{"compound": "rock-salt InSe", "space_group": "Fm-3m", "system": "Sc substituting for In, 3.7% Sc", "method": "LDA", "remark": "doubtful: the k-mesh, or the interpolation on it, may be too coarse", "density of states within about 0.4 eV of the Fermi energy [states/eV per atom]": 0.386}
{"compound": "LaNiO3", "space_group": "R-3c, No. 167", "system": "(11-20) face, slab thickness = 10.8 Å", "method": "r2SCAN", "average nearest-neighbor distance [angstrom]": 1.992, "distance between the top and bottom atomic planes of the slab [angstrom]": 10.07, "minimum nearest-neighbour distance [angstrom]": 1.816}
{"compound": "ZrTa2Ir2Ga2", "space_group": "R-3m, No. 166", "system": "neutral Ir-site vacancy, relative to the pure elements, supercell of 28 atoms", "method": "vdW-DF-C09", "remark": "doubtful: it includes the strain energy of another functional's geometry", "formation energy [eV]": 4.57}
{"compound": "sodium metagallate", "system": "slab model of the (010) surface, thickness ~7 Å, Cu replacing the outermost Na atoms", "method": "r2SCAN", "electron affinity χ [eV]": 3.90}
{"compound": "InAu2SbBi2", "space_group": "R3m", "method": "PBEsol", "volume per atom [A^3/atom]": 26.4}
{"compound": "Zr2CoGe", "space_group": "P21/m", "method": "vdW-DF-cx", "density of states within about 0.2 eV of the Fermi energy [states/eV per atom]": 0.972}
{"compound": "HfNbMn2", "space_group": "Fm-3m, No. 225", "system": "(110) face, slab thickness = 6.5 Å", "method": "optB88-vdW", "remark": "doubtful: it includes the strain energy of another functional's geometry", "specific surface energy [J/m2]": 2.62}
{"compound": "Ba2ScIrO6", "space_group": "Fm-3m", "system": "Br substituting for O, 1 in 18", "method": "HSE06", "total spin moment per cell [μB]": 5, "largest local magnetic moment (spin contribution) [μB]": 1.173}
{"compound": "CrB-type YGe", "method": "MACE-MPA-0 (machine-learned potential)", "E_form [eV per atom]": -0.91}
{"compound": "FePd2S2", "space_group": "Ibam, No. 72", "method": "PBEsol", "E_form [eV per atom]": -0.44}
{"compound": "YRh3Sn2", "space_group": "P6mm, No. 183", "system": "neutral Rh antisite on the Sn site, 36 atoms/cell", "method": "PBEsol", "density of states within about 0.4 eV of the Fermi energy [states/eV per atom]": 0.533}
{"compound": "Zr4NiGa", "space_group": "I422, No. 97", "system": "Zn at the Ni position, substitution level 1/4", "method": "LDA", "remark": "doubtful: it includes the strain energy of another functional's geometry", "substitution energy E_sub [eV]": 0.39}
{"compound": "Pd2B", "space_group": "Pnnm, No. 58", "system": "P at the B position, substitution level 1/8", "method": "r2SCAN+SOC", "remark": "doubtful: it includes the strain energy of another functional's geometry", "substitution energy E_sub [eV]": -0.09}
{"compound": "BiO2", "space_group": "Pnna", "system": "N substituting for O (2-fold site), 1 in 32", "lab value": "undoped BiO2 (C2/c): band gap = 2.0 eV (powder)", "method": "HSE06", "computed widest DOS gap near the Fermi level EF [eV]": 1.978, "computed energy separation between the highest filled and lowest empty states [eV]": 1.978, "total spin moment per cell [μB]": 1, "largest local magnetic moment (spin contribution) [μB]": 0.866}
{"compound": "MgLa2ZrO6", "space_group": "P2_1/c, No. 14", "system": "(010) face, slab thickness = 5.8 Å", "method": "HSE06", "average nearest-neighbor distance [angstrom]": 2.072, "distance between the top and bottom atomic planes of the slab [angstrom]": 4.981, "minimum nearest-neighbour distance [angstrom]": 1.959}
{"compound": "CsRb2Au3Sb2", "space_group": "C2/m, No. 12", "method": "HSE06", "computed band-gap energy [eV]": 1.52}